DFT results

When InAuSb2 in P-4m2 is calculated with GGA-PBEsol, the calculated density is 7.326 g cm⁻³, the mean nearest-neighbour (NN) spacing is 2.693 angstrom, the a-axis lattice constant is 4.538 angstrom and the average nearest-neighbor distance at the 4-coordinate Au site is 2.646 angstrom.
When zincblende AlP in F-43m is calculated with GW (G₀W₀@PBE), the theoretical direct gap Eg,dir is 4.221 eV. Measurements on it find a smallest direct gap of 3.62 eV (zincblende, 298 K).
We ran rev-vdW-DF2 on Hf3ZrS5Se3 in Cm ((100) plane strained biaxially by +1%) and found that its conduction-band effective mass is 0.58 m_e.
When cubic BaZrO3 in Pm-3m (+0.8% uniaxial strain along [111]) is calculated with GW (G₀W₀@LDA), the theoretical VBM–CBM gap is 4.87 eV. As measured, unstrained BaZrO3 (perovskite, Pm-3m) has a band gap of 5.0 eV (powder, optical spectroscopy).
When CrFeO3 in R32 is calculated with r²SCAN, the theoretical VBM–CBM gap is 1.12 eV. In the lab, CrFeO3 (alloy, R-3c) shows a band gap of 1.67 eV (diffuse reflectance at room temperature).
When Ta2VC3 in Immm is calculated with PW91, the cell volume per atom is 10.6 Å³ per atom.
When W2Mo2S7Se in Pm ((001) plane strained biaxially by -2.4%) is calculated with PBE+D3(BJ) (remark: doubtful), the conduction-band effective mass is 0.71 m_e.
When TiNiSi2 in P4/mmm ((010) plane strained biaxially by +1.5%) is calculated with GGA-PBE, the density of states within about 0.2 eV of the Fermi energy is 0.513 states/eV per atom and the mean Fermi speed is 4.167 10⁵ m/s.
We ran GGA-PBEsol on ZrSiO4 in I41/amd (remark: doubtful: the k-points may have missed a band edge, or a crossing of bands) and found that its mh* (harmonic average over directions) is 2.323 m_e.
When W8CoNiSi2 in P422 ((001) plane strained biaxially by -4.5%) is calculated with optB88-vdW, the density of states within about 0.4 eV of the Fermi energy is 0.595 states/eV per atom.
When In3Al5N8 in P3m1 (ε = +4.5% along [0001], all other strain components zero) is calculated with PBE0@PBE, the theoretical direct gap Eg,dir is 1.798 eV.
When GaAl3P3As in Cm ((001) plane strained biaxially by +1%) is calculated with GLLB-SC, the mh* (harmonic average over directions) is 0.316 m_e.
We ran r²SCAN+rVV10 on AlBN2 in Amm2 (remark: doubtful: it includes the strain energy of another functional's geometry) and found that its formation energy is -0.92 eV atom⁻¹.
When Ti10Co3Sb3 in P-62m is calculated with GGA-PBE, the formation energy is -0.29 eV atom⁻¹.
We ran GGA-PBE on fcc Ni and found that its K0 is 194 GPa. Experiment gives it a bulk modulus of 188 GPa (fcc, 0 K).
When CrTiHfN3 in P3m1 is calculated with GGA-PBE, the theoretical VBM–CBM gap is 0.00 eV.